Simulation summary

Q: What does SevenNet-0 (machine-learned potential) give for AuScTi2O6 (Pmm2, orthorhombic)?
A: The cell volume per atom is 12.7 Å3/atom.

Task: estimate the MACE-MPA-0 (machine-learned potential) result for Fe7Pt (Im-3m).
Answer: K0 208 GPa

Experimentally, B2O3 (amorphous) has a density of 1.8 g/cm³.
Task: estimate the r²SCAN+rVV10 result for B2O3 (R-3c).
Answer: lattice parameter along the a axis 4.360 Å, D_calc 2.409 g/cm³, mean distance to the closest neighbouring atom 1.368 Å, smallest first-neighbour distance of boron 1.368 Å and maximum distance from B to its first-shell neighbors 1.368 Å

Task: estimate the DFT (r2SCAN) result for Si2GeO6 (C222, orthorhombic) ((001) plane strained biaxially by +2%, remaining dimensions unchanged).
Answer: mean distance to the closest neighbouring atom 1.637 Å, smallest first-neighbour distance of germanium 1.741 Å and maximum distance from Ge to its first-shell neighbors 1.741 Å

Q: What does DFT (PBE) give for Ba2TiSnO6 (P4mm) (+1% biaxial strain in the (001) plane)?
A: The out-of-plane strain normal to (001) is -0.868 %.

Task: estimate the DFT (r2SCAN) result for Sr4ZrTi3O12 (Pmmm, orthorhombic) (+1% equibiaxial strain in (010)).
Answer: cell volume per atom 12.7 Å3/atom

Task: estimate the PET-OMAD-S (machine-learned potential) result for Mg3Zn3SSe5 (Cm) (+1.5% biaxial strain in the (001) plane).
Answer: cell volume per atom 24.1 Å3/atom

Task: estimate the MACE-MPA-0 (machine-learned potential) result for SnSi5C6 (P3m1, trigonal) (under uniaxial strain of +3% in the [0001] direction).
Answer: strain energy 12.90 meV atom⁻¹ and σ_uniaxial (tensile > 0) 11.78 GPa

Q: What does r²SCAN+D3(BJ) give for Sn2Te3S (Cm, monoclinic) (-1.5% equibiaxial strain in (010))?
A: The maximum distance from Te to its first-shell neighbors is 3.727 Å and the out-of-plane strain normal to (010) is 1.285 %.

Q: What does MACE-MPA-0 (machine-learned potential) give for Co2NiSi6 (I4/mmm, tetragonal) (under uniaxial strain of -2% in the [100] direction)?
A: The lowest Γ-point phonon frequency excluding acoustic modes (imaginary reported as negative) is 137.9 cm⁻¹.

Q: What does rVV10 give for Ge2Sc2O5 (P-3m1, trigonal)?
A: The heat of formation is -2.34 eV/atom.

Task: estimate the MACE-MPA-0 (machine-learned potential) result for CSi3O8 (C2/m).
Answer: lowest Γ-point phonon frequency excluding acoustic modes (imaginary reported as negative) -473.4 cm⁻¹

Q: What does rigid-ion Morse (force field) give for Ba2Zr7O16 (R-3)?
A: The cell volume per atom is 13.4 Å3/atom.

As measured, LaAlO3 (phase not stated) has a static permittivity of 25 (approximate).
Task: estimate the DFT (PBE) result for LaAlO3 (Imma).
Answer: static εr 28.9

Q: What does DFT (LDA) give for zirconium monogermanide (Fm-3m, cubic)?
A: The heat of formation is -0.84 eV/atom.

Task: estimate the MACE-MPA-0 (machine-learned potential) result for CaMg5SnGeO2 (Amm2, orthorhombic) (remark: without LO-TO splitting).
Answer: highest Γ-point phonon frequency 351 cm⁻¹

Task: estimate the HSE06@PBE result for InBN2 (P-62m, hexagonal).
Answer: theoretical lowest direct bandgap 2.494 eV

Task: estimate the MACE-MPA-0 (machine-learned potential) result for PtCu2 (Fm-3m, cubic).
Answer: C11 110.2 GPa, C12 95.25 GPa and C44 -0.71 GPa

Task: estimate the PBEsol+D3 result for Mg2CdZn2O5 (R3m, rhombohedral) (R3m atomic arrangement with 30% mixed pairs) (remark: doubtful: it includes the strain energy of another functional's geometry).
Answer: heat of formation -1.89 eV/atom

Task: estimate the DFT (PBEsol) result for Hf2Ti3N5 (R-3m, rhombohedral) (under uniaxial strain of +2.4% in the [0001] direction).
Answer: lattice parameter along the a axis 3.046 Å, cell parameter along the c axis 38.27 Å, D_calc 9.245 g/cm³, mean distance to the closest neighbouring atom 2.164 Å, smallest first-neighbour distance of hafnium 2.214 Å and maximum distance from Hf to its first-shell neighbors 2.229 Å

In experiments on unstrained SnS1.25Se0.75 (alloy, P-3m1), the optical gap is 1.71 eV (300 K, piezoreflectance).
Task: estimate the DFT (LDA) result for Sn4Se3S5 (Cm, monoclinic) (+2.25% equibiaxial strain in (001)).
Answer: theoretical lowest direct bandgap 0.491 eV

Task: estimate the DFT (PBEsol) result for löllingite-type ruthenium diarsenide.
Answer: CBM effective mass 0.73 m0

Task: estimate the SevenNet-0 (machine-learned potential) result for In3Ga2P3As2 (R3m, rhombohedral) (under an applied pressure of 3 GPa) (remark: without LO-TO splitting).
Answer: highest Γ-point phonon frequency 339 cm⁻¹

Q: What does DFT (PBE) give for ZrHfO4 (P-4m2, tetragonal) (-1% equibiaxial strain in (001))?
A: The out-of-plane strain normal to (001) is 0.449 %.

Task: estimate the revPBE result for In3GaPAs3 (Pm, monoclinic) (remark: doubtful: it includes the strain energy of another functional's geometry).
Answer: heat of formation -0.25 eV/atom

Q: What does DFT (LDA) give for antiperovskite Fe3NiN (under uniaxial strain of +1.5% in the [110] direction, other dimensions fixed)?
A: The total DOS at the Fermi energy is 1.459 states/eV per atom, the spin polarization near the Fermi level is -40.36 % and the maximum site-projected spin moment is 1.909 μB.

Task: estimate the DFT (PBEsol) result for MnFePt6 (P4/mmm, tetragonal) (+0.5% equibiaxial strain in (100)).
Answer: cell parameter along the c axis 7.782 Å, D_calc 18.32 g/cm³, mean distance to the closest neighbouring atom 2.723 Å, smallest first-neighbour distance of manganese 2.732 Å and maximum distance from Mn to its first-shell neighbors 2.763 Å

Q: What does DFT (PBEsol) give for indium oxyfluoride (Fddd, orthorhombic) (remark: doubtful: it includes the strain energy of another functional's geometry)?
A: The heat of formation is -2.04 eV/atom.

Task: estimate the DFT (LDA) result for Y2LuScO6 (P-6m2, hexagonal).
Answer: CBM effective mass 0.90 m0

Q: What does SevenNet-l3i5 (machine-learned potential) give for PtCoNi6 (R-3m, rhombohedral)?
A: The C11 is 325.0 GPa, the C12 is 147.1 GPa, the C13 is 114.8 GPa, the C33 is 356.6 GPa and the C44 is 23.69 GPa.

Task: estimate the revPBE result for Ga5AlBi6 (Cm).
Answer: heat of formation 0.00 eV/atom

Task: estimate the DFT (r2SCAN) result for Sc2InAl2N5 (Immm, orthorhombic).
Answer: heat of formation -1.29 eV/atom